Computed values

| formula | symmetry | case | method | remark | result | experiment |
|---|---|---|---|---|---|---|
| tantalum nitride | No. 189 | (10-11)-oriented surface, slab thickness = 7.3 Å | DFT (PBE) | - | density of states within about 0.2 eV of the Fermi level 0.430 states/eV per atom | - |
| Ta3CN2 | No. 8 | substitutional O impurity at the N site (site 1 of 2), 1-in-12 replacement | DFT (PBE) | - | density of states within about 0.4 eV of the Fermi level 0.369 states/eV per atom | - |
| Ta8B3C | No. 89 | - | DFT (PBEsol) | - | theoretical band gap 0.00 eV | - |
| anatase-type zirconia | No. 141 | (110)-oriented surface, slab thickness = 5.7 Å | HSE06@PBE | - | theoretical band gap 5.80 eV | bulk ZrO2 (phase not stated): band gap = 5.8 eV (indirect) |
| PdTa2N3Br3 | No. 8 | substitutional Te impurity at the Br site (site 3 of 3), 1-in-9 replacement | PBE+D3(BJ) | - | lattice constant a 12.44 Å; lattice constant b 3.205 Å; lattice constant c 8.785 Å; mean distance from the doped site to its 3 nearest neighbours 2.849 Å; change in volume per atom 0.401 % | - |
| gallium nitride | - | (10-10)-oriented surface, slab thickness = 8.3 Å | SevenNet-l3i5 (machine-learned potential) | - | surface energy 1.52 J/m² | - |
| Mn2ZnS3 | No. 71 | - | DFT (PBEsol) | not the ground state | density of states within about 0.2 eV of the Fermi level 0.530 states/eV per atom; spin polarisation near the Fermi level -18.24 %; shear modulus (Hill average) 42.62 GPa; Young's modulus (Hill average) 105.6 GPa; largest spin moment on one atom 3.761 μB; Poisson's ratio (Hill average) 0.239 | - |
| Li2Ga | No. 63 | - | PET-OMAD-S (machine-learned potential) | - | formation energy -0.31 eV per atom | formation enthalpy = -73.8 kJ/mol (by direct reaction calorimetry) |
| Cd4S3Se | No. 8 | (010)-oriented surface, slab thickness = 6.4 Å | PBE0@PBE | - | electron affinity 3.54 eV | - |
| Sb6Se2Te7 | No. 12 | 2D sheet, thickness 1 layer | HSE06 hybrid DFT | - | theoretical smallest direct gap 1.165 eV | - |
| Mg2ZnIn | No. 44 | - | PET-MAD-S 1.6 (machine-learned potential) | - | energy of mixing from MgIn and MgZn in the P-6m2 structure 0.722 meV/atom | - |
| In2AlAsSb2 | No. 156 | (11-20)-oriented surface, slab thickness = 4.4 Å | DFT (PBE) | - | ionization energy 4.93 eV | - |
| HfZr2S4Se2 | No. 8 | - | PBE+D3(BJ) | doubtful | electron effective mass 0.50 electron masses | - |
| SnSi5N8 | No. 166 | neutral interstitial O, 28-atom cell, chemical potentials of the pure elements | DFT (PBEsol) | - | formation energy 0.29 eV | - |
| 1T-PtSSe | - | 2D sheet, 3-layer slab | r2SCAN meta-GGA | doubtful | ionization energy 4.54 eV | - |
| FeI2 | P-3m1 | - | rVV10 | - | density of states within about 0.2 eV of the Fermi level 1.141 states/eV per atom; mean Fermi velocity 0.984 10⁵ m/s; spin polarisation near the Fermi level -97.54 %; largest spin moment on one atom 3.381 μB | ordered moment = 3.7 μB (for Fe) |
| Mn2PtNi9 | No. 123 | - | DFT (PBE) | - | density of states within about 0.4 eV of the Fermi level 1.217 states/eV per atom; spin polarisation near the Fermi level -26.19 %; largest spin moment on one atom 3.356 μB | - |
| CdZnBr4 | No. 12 | 2D sheet, 2-layer slab | PET-OMAD-S+D3(BJ) (machine-learned potential) | - | cleavage energy 0.34 J/m² | - |
| WTiSi2 | No. 44 | (100)-oriented surface, slab thickness = 9.3 Å | DFT (PBEsol) | - | mean distance to the nearest neighbour 2.512 Å; distance between the film's outermost nuclei 7.577 Å; shortest distance between two atoms 2.449 Å | - |
| GeSi3 | No. 5 | (100)-oriented surface, H-capped slab of thickness 13.5 Å | DFT (PBE) | - | distance between the film's outermost nuclei other than H 11.40 Å; shortest distance between two atoms other than H 2.317 Å | - |
| NbWS4 | No. 59 | - | PBE+D3(BJ) | - | density of states within about 0.4 eV of the Fermi level 0.428 states/eV per atom | - |
| SnSi5C6 | No. 146 | neutral C vacancy defect (site 3 of 4), 24-atom cell, chemical potentials of the pure elements | SevenNet-0 (machine-learned potential) | - | formation energy 2.62 eV | - |
| Sb4Se3S3 | No. 31 | - | DFT-LDA | - | hole mass (harmonic mean over directions) 1.314 m_e | - |
| HfSnSe4 | No. 12 | 2D sheet, thickness 1 layer | PBE+D3(BJ) | - | theoretical smallest direct gap 1.046 eV | - |